DFT results

Ga3AlP4 in P3m1, #156, +1% uniaxial strain along [0001]; rSCAN; mean atomic volume: 20.7 Å³ per atom
Cd5HgS5Se in P3m1, #156; Stillinger-Weber (force field); mean atomic volume: 25.3 Å³ per atom
Pb4SnSe5 in I4/mmm, #139, +1.5% biaxial strain in the (001) plane; GFN1-xTB (tight binding); mean atomic volume: 26.0 Å³ per atom
ZrTiO4 in I-4m2, #119, +1% biaxial strain in the (001) plane; rigid-ion Morse (force field); mean atomic volume: 13.1 Å³ per atom
HfZrS4 in P-3m1, #164, +1.6% biaxial strain in the (0001) plane; LDA; mean atomic volume: 21.5 Å³ per atom
Sb2Se8I in I422, #97; PET-OMat-S (machine-learned potential); mean atomic volume: 30.2 Å³ per atom
Mg4GeSiO8 in F-43m; GGA-PBEsol; mean atomic volume: 9.8 Å³ per atom
4H-SiC, +0.8% biaxial strain in the (0001) plane; PET-MAD-S 1.6 (machine-learned potential); mean atomic volume: 10.5 Å³ per atom; vs expt.: unstrained SiC (24-layer polytype, R3m): volume = 10.37 Å³/atom (diffraction)
SnPb2Si3Ge6 in P31m, #157, -2.4% biaxial strain in the (0001) plane; r²SCAN; mean atomic volume: 24.8 Å³ per atom
BaCaPd4As4 in I4/mmm; r²SCAN; mean atomic volume: 20.7 Å³ per atom
CdIn2Se2Te2 in C2, #5, +3% uniaxial strain along [100]; PBEsol+D3(BJ); mean atomic volume: 30.4 Å³ per atom
Sc2TeSe in P3m1, #156, +1.6% biaxial strain in the (0001) plane; r2SCAN+D3(BJ); mean atomic volume: 25.1 Å³ per atom
Al2AsSb in Cm, +1.6% biaxial strain in the (100) plane; PET-OMat-S (machine-learned potential); mean atomic volume: 27.4 Å³ per atom
Pr2Mn4Co13 in R3m; GGA-PBE; mean atomic volume: 13.4 Å³ per atom
Zn3HgSe4 in Pm, #6; PBE+D3(BJ); mean atomic volume: 24.3 Å³ per atom
Ga5InN6 in P3m1, #156, +1% biaxial strain in the (0001) plane; PET-MAD-S 1.6 (machine-learned potential); mean atomic volume: 12.2 Å³ per atom
ScAuH2F2 in R3m; rev-vdW-DF2; mean atomic volume: 13.6 Å³ per atom
Ge8Si7C in Cm, #8; GFN1-xTB (tight binding); mean atomic volume: 21.4 Å³ per atom
δ-MoN in P63mc, #186, +1% biaxial strain in the (0001) plane; MACE-MPA-0 (machine-learned potential); mean atomic volume: 10.1 Å³ per atom; vs expt.: unstrained MoN (P63mc): volume = 10.01 Å³/atom (diffraction)
Sc2S3 in C2/m, -1% uniaxial strain along [010]; GGA-PBE; mean atomic volume: 21.3 Å³ per atom
alpha-quartz SiO2 in P3121, #152; BKS (force field); mean atomic volume: 12.7 Å³ per atom; vs expt.: volume = 12.57 Å³/atom (diffraction)
Ba3HfZr2O9 in Cmmm, #65; GGA-PBE; mean atomic volume: 15.0 Å³ per atom
RbCdCoF6 in Imma, #74; PBE+U; mean atomic volume: 16.4 Å³ per atom
Sn2HfTiO6 in P4/mmm; GGA-PBEsol; mean atomic volume: 12.8 Å³ per atom